According to PBEsol, GaZnSb (F-43m) has a V/N of 22.6 Å³/atom.
At the PBE level, Ni2BaAsP (Cmme) (superlattice, 2/2 stacking) shows a V/N of 19.6 Å³/atom.
According to PET-OMat-S (machine-learned potential), AlGaSb2 (P3m1) has a V/N of 30.2 Å³/atom.
At the PBEsol level, Pd3Au2 (Immm) shows a V/N of 15.4 Å³/atom.
At the MACE-MPA-0+D3(BJ) (machine-learned potential) level, ordered Ge0.5Si0.5O2 (P21) shows a V/N of 14.5 Å³/atom.
At the PBE level, AuPt (Cmme) (superlattice, 2/2 stacking) shows a V/N of 17.0 Å³/atom.
According to PET-MAD-S 1.6 (machine-learned potential), ordered Mo0.5W0.5O3 (P21/m) (superlattice, 2/2 stacking) has a V/N of 14.1 Å³/atom.
At the PBEsol level, Ta2W2GeSi7 (Imm2) (1 + 1 superlattice) shows a V/N of 14.1 Å³/atom.
According to GFN1-xTB (tight binding), CuAu-ordered Ga0.5In0.5P (P-4m2) has a V/N of 24.1 Å³/atom.
According to r²SCAN, Al3PAs2 (Imm2) has a V/N of 22.0 Å³/atom.
According to r²SCAN, GaB2N3 (P3m1) has a V/N of 7.7 Å³/atom.
At the PET-OMat-S (machine-learned potential) level, 2H-AlP shows a V/N of 20.9 Å³/atom.
According to PET-OMAD-S+D3(BJ) (machine-learned potential), Pt2Ti2SiGe (P-4m2) (superlattice, 2/2 stacking) has a V/N of 16.4 Å³/atom.
According to PBEsol, NiCoPt2Fe2Mn2 (Pc) (superlattice, 2/2 stacking) has a V/N of 12.6 Å³/atom.
At the PBEsol level, Ni2PtCo (P2/m) shows a V/N of 11.8 Å³/atom.
At the MS2 level, Pt shows a V/N of 14.9 Å³/atom. In the lab, Pt (Fm-3m) shows a volume of 15.08 Å³/atom (diffraction).
At the SevenNet-0 (machine-learned potential) level, cubic AlLaO3 (Pm-3m) shows a V/N of 11.1 Å³/atom. When it is measured, the volume is 11.08 Å³/atom (diffraction).
At the RPBE level, NaKH2O2 (Pm) shows a V/N of 16.4 Å³/atom.
At the PET-OMat-S (machine-learned potential) level, AlGaIn2As4 (Pm) shows a V/N of 26.6 Å³/atom.
At the PBEsol level, FeNiB2 (Pmc21) (1 + 1 superlattice) shows a V/N of 7.7 Å³/atom.
According to PBEsol, hcp Ru (P63/mmc) has a V/N of 13.3 Å³/atom. When it is measured, the volume is 13.57 Å³/atom (diffraction).
At the PBEsol level, AlGaIn2Sb2As2 (P-4m2) (superlattice, 4/4 stacking) shows a V/N of 28.3 Å³/atom.
According to PBEsol, InMnNiCu (P4/nmm) (superlattice, 1/1 stacking) has a V/N of 13.7 Å³/atom.
At the PET-MAD-S 1.6 (machine-learned potential) level, HgPbSTe (P3m1) shows a V/N of 35.1 Å³/atom.